Simulation summary

compound & symmetry & theory & frequency of the lowest Γ-point optical mode (negative values denote imaginary frequencies) [cm-1] & mean electronic dielectric constant ε$_∞$ & observed \\
\hline
GaAlN$_2$ & P4/mmm & r²SCAN & 234.2 & 5.904 & Al0.5Ga0.5N (alloy, P63mc): electronic permittivity = 4.4 (film, in the basal plane, infrared ellipsometry) \\